{"compound": "hafnium orthosilicate", "space_group": "I41/amd, tetragonal", "system": "-1% isotropic strain within the (100) plane", "measured": "unstrained HfSiO4 (I41/amd): volume 10.73 Å³/atom (diffraction)", "method": "PET-MAD-S 1.6 (machine-learned potential)", "average volume per atom [A^3/atom]": 10.6}
{"compound": "Rh5Pt intermetallic", "space_group": "P4/mmm, tetragonal", "method": "HSEsol", "average volume per atom [A^3/atom]": 13.5}
{"compound": "TiWSi", "space_group": "P4/nmm", "method": "optB88-vdW", "average volume per atom [A^3/atom]": 15.9}
{"compound": "copper zirconium sulfide (Cu4ZrS4)", "space_group": "I-42m, tetragonal", "method": "SCAN+rVV10", "average volume per atom [A^3/atom]": 18.0}
{"compound": "indium aluminum nitride (InAl4N5)", "space_group": "Imm2, orthorhombic", "system": "-2% isotropic strain within the (001) plane", "method": "r2SCAN", "average volume per atom [A^3/atom]": 11.1}
{"compound": "NbTa2W3", "space_group": "Cmm2", "method": "LDA", "average volume per atom [A^3/atom]": 16.3}
{"compound": "Sr2CaSbBr2Cl", "space_group": "P4/mmm, tetragonal", "method": "PBEsol", "average volume per atom [A^3/atom]": 34.1}
{"compound": "Ag2ZnSiTe4", "space_group": "I-42m, tetragonal", "method": "r²SCAN+D3(BJ)-ATM", "average volume per atom [A^3/atom]": 29.5}